Computed values

PET-OMat-S (machine-learned potential) run on Pb2MgSn2Te5 (lead magnesium tin telluride) (R-3m, No. 166) finished: atomic volume = 32.7 Å^3/atom
HSE12 run on Nb-W compound Nb2W3 (R-3m, No. 166) finished: calculated Eg = 0.00 eV
DFT-PBEsol run on ordered Cd0.75Zn0.25Se0.75Te0.25 (Pmm2, No. 25) finished: unit-cell parameter a = 4.281 angstrom, b-axis lattice constant = 4.310 angstrom, unit cell dimension c = 12.20 angstrom, ρ = 5.662 g/cm^3, mean nearest-neighbour distance = 2.600 angstrom
MS-B86bl run on Er-Ti-Ga compound ErTi2Ga4 (I4/mmm, No. 139) finished: net magnetic moment μ = 0.41 Bohr magnetons per atom [experimental value: saturation moment per atom 1.286 μB (magnetisation)]
DFT-HSE06 run on AlNOZn (Pmc2_1, No. 26) finished: average electron effective mass = 0.28 m0
BEEF-vdW run on FeCr2SnO6 (iron chromium tin oxide) (R3, No. 146) (remark: doubtful: it includes the strain energy of another functional's geometry) finished: E_f = -1.65 eV/atom
DFT-r2SCAN run on Au-Ag-Al compound Au4AgAl (C2/m, No. 12) finished: ρ = 15.01 g/cm^3, mean nearest-neighbour distance = 2.805 angstrom, unit-cell parameter a = 4.841 angstrom, b-axis lattice constant = 9.007 angstrom, unit cell dimension c = 4.809 angstrom, cell angle beta (conventional cell) = 103.2 deg
DFT-r2SCAN run on PbSeSnTe (Pmm2, No. 25), -1.2% biaxial strain in the (001) plane finished: atomic volume = 30.9 Å^3/atom
BLYP run on Cd3Hg3Se5Te (C2/m, No. 12) (remark: doubtful: it includes the strain energy of another functional's geometry) finished: E_f = -0.27 eV/atom
WC run on Ba-Cd-In compound BaCdIn (C2/m, No. 12) finished: electronic density of states near the Fermi level (within about 0.2 eV) = 0.680 states/eV per atom
DFT-PBEsol run on Pt-Pb compound Pt7Pb (Fm-3m, No. 225) finished: bulk modulus = 241 GPa
DFT-PBEsol run on CsPo (F-43m, No. 216) finished: atomic volume = 82.0 Å^3/atom
DFT-PBEsol run on As3AuO8 (C2/m, No. 12) finished: average electron effective mass = 0.66 m0
HISS run on Au-Zn-Al compound Au8Zn2Al (C2/m, No. 12) finished: atomic volume = 16.6 Å^3/atom
mBEEF run on Ba4I2PtS (P2/m, No. 10) finished: calculated Eg = 0.00 eV
DFT-HSE06 run on Ta-Ni compound TaNi7 (P-6m2, No. 187) finished: electronic density of states near the Fermi level (within about 0.2 eV) = 0.435 states/eV per atom, arithmetic mean of the Voigt and Reuss shear moduli = 84.73 GPa, isotropic Young's modulus in the Voigt–Reuss–Hill (VRH) scheme = 225.6 GPa, elastic stiffness constant C11 = 350.2 GPa, elastic stiffness constant C12 = 173.5 GPa, elastic stiffness constant C13 = 140.4 GPa